Calculations on BaSrAgBi intermetallic (space group F-43m) (+1.5% biaxial strain parallel to (111)) with r²SCAN yield a volume of 36 Å³/atom. With SevenNet-0 (machine-learned potential), we obtain for W2MoB2 (space group P4/mbm) a volume of 12 Å³/atom. Calculations on In2Ga3AlN6 (space group P3m1) with MS1 yield a volume of 13 Å³/atom. With r²SCAN, we obtain for Na2ZnSiS2Se2 (space group Fmm2) (-1.2% biaxial strain parallel to (010)) a volume of 24 Å³/atom. Calculations on ordered Mg0.75Zn0.25O (space group Pmm2) (+3% biaxial strain parallel to (001)) with PET-OMat-S (machine-learned potential) yield a volume of 12 Å³/atom. With rigid-ion Morse (force field), we obtain for calcium oxide a volume of 14 Å³/atom. In experiments on it, the volume is 13.95 Å³/atom (298 K, diffraction). With r2SCAN+D3(BJ)-ATM, we obtain for the lutetium niobium oxide Lu3NbO7 (space group Cmcm) a volume of 12 Å³/atom. Calculations on the sodium magnesium zirconium telluride Na2MgZrTe4 (space group P2/m) with PBEsol yield a volume of 28 Å³/atom. Calculations on the potassium aluminum sulfide KAlS2 (space group Ama2) with WC yield a volume of 29 Å³/atom. With MS1, we obtain for ordered Sn0.375Si0.625 (space group R3m) (under 2 GPa pressure) a volume of 25 Å³/atom. Calculations on La3AuCu2 intermetallic (space group P4/mmm) with r²SCAN yield a volume of 25 Å³/atom. Calculations on the cobalt silver telluride CoAgTe4 (space group P2/m) (under 0.5 GPa pressure) with BEEF-vdW yield a volume of 26 Å³/atom. With PBEsol, we obtain for Pd3AuSn2 intermetallic (space group P-3m1) a volume of 17 Å³/atom. Calculations on the thallium copper oxide TlCu3O2 (space group P2) with MACE-MPA-0 (machine-learned potential) yield a volume of 17 Å³/atom. Calculations on CSi13 (space group R3m) with PET-OMat-S (machine-learned potential) yield a volume of 19 Å³/atom. With rMS-RPBEl, we obtain for ordered AlTe0.5Se0.5 (space group C2) a volume of 23 Å³/atom. With SevenNet-0 (machine-learned potential), we obtain for RbBrF2 (space group P63/mmc) (-1% biaxial strain in the (0001) plane) a volume of 28 Å³/atom. With optPBE-vdW, we obtain for ordered Mg0.5Zn0.5Se (space group R3m) (+3% biaxial strain parallel to (0001)) a volume of 26 Å³/atom. With PET-OMAD-S+D3(BJ) (machine-learned potential), we obtain for ordered MgSe0.625S0.375 (space group I4/mmm) a volume of 18 Å³/atom. With HSE06, we obtain for Pb2SiGe2 (space group Cm) a volume of 29 Å³/atom. Calculations on ordered Ta0.25Nb0.75Mo (space group Pmm2) with HSE06 yield a volume of 17 Å³/atom. Calculations on YSc5WO12 (space group P1) (+1% biaxial strain in the (001) plane) with PBEsol yield a volume of 12 Å³/atom. With PET-OMAD-S (machine-learned potential), we obtain for MoRh6Al intermetallic (space group P4/mmm) a volume of 14 Å³/atom. Calculations on MgThI2Br4 (space group C2/m) with BEEF-vdW yield a volume of 42 Å³/atom.